DFT-PBEsol run on lithium niobate-type magnesium titanium trioxide, uniaxially strained by +1.5% along [1-100] finished: average volume per atom = 10.2 A^3/atom [measured: unstrained MgTiO3 (R-3): volume 10.25 Å³/atom (diffraction)]
PET-OMat-S (machine-learned potential) run on TaNb4Ru5 [P2/m], +0.8% uniaxial strain along [001] finished: average volume per atom = 16.1 A^3/atom
SevenNet-l3i5 (machine-learned potential) run on Sr2Mg2ZnAu3Al4 [Cm, No. 8] finished: average volume per atom = 22.0 A^3/atom
DFT-HSE06 run on BiNi2GaO6 [R3, No. 146], biaxially strained by -2.4% in the (11-20) plane finished: average volume per atom = 10.3 A^3/atom
DFT-PBEsol run on NaFeAlH6 [P312] finished: average volume per atom = 8.9 A^3/atom
DFT-HSE06 run on Hg2Cd3Te5 [R3m, No. 160] finished: average volume per atom = 35.3 A^3/atom
PET-MAD-S 1.6 (machine-learned potential) run on vacancy-ordered double perovskite cesium hexabromotellurate(IV) [Fm-3m, No. 225], uniaxially strained by +0.75% along [001] finished: average volume per atom = 37.6 A^3/atom [measured: unstrained Cs2TeBr6 (Fm-3m): volume 35.85 Å³/atom (diffraction)]
DFT-PBEsol run on Al3NO7 [R3m, No. 160] finished: average volume per atom = 10.3 A^3/atom